1. CsAgSe (Pnma): r²SCAN+rVV10 formation energy from the elements -0.8 eV/atom
2. Eu2AlTaO6 (#225): PBE shear modulus of elasticity 98.3 GPa, modulus of elasticity in tension 248 GPa
3. ordered Sn0.125Si0.875 (#121): PBE net magnetic moment μ 0.0 μ_B/atom
4. SrMnBiF (#129): r2SCAN formation energy from the elements -1.9 eV/atom
5. caesium difluorophosphate (#62): r²SCAN0 formation energy from the elements -2.8 eV/atom
6. GdNiAl (P-62m): r2SCAN net magnetic moment μ 2.4 μ_B/atom
7. Ba2Pd4GaSn (#164): r²SCAN+rVV10 volume 24 A^3/atom
8. Pr3TiBi5 (#193): r²SCAN+rVV10 (remark: 4f levels left out) computed bandgap energy 0.0 eV
9. gadolinium orthoaluminate perovskite (#62): r2SCAN volume 10 A^3/atom; vs expt.: volume = 10.38 Å³/atom (295 K, diffraction)
10. CoFeF6 (#14), element: Co: PBEsol+U+V (U and V by linear response) largest atomic magnetic moment from PBEsol+U+V 3.97 μB
11. CsAuTe (#51): r²SCAN+rVV10 B_0 17 GPa
12. HfSnSeS2 (#62): r2SCAN crystallographic density D_x 5.67 g/cm^3, energy relative to competing phases 17 meV per atom, cohesive energy of the solid 4.86 eV/atom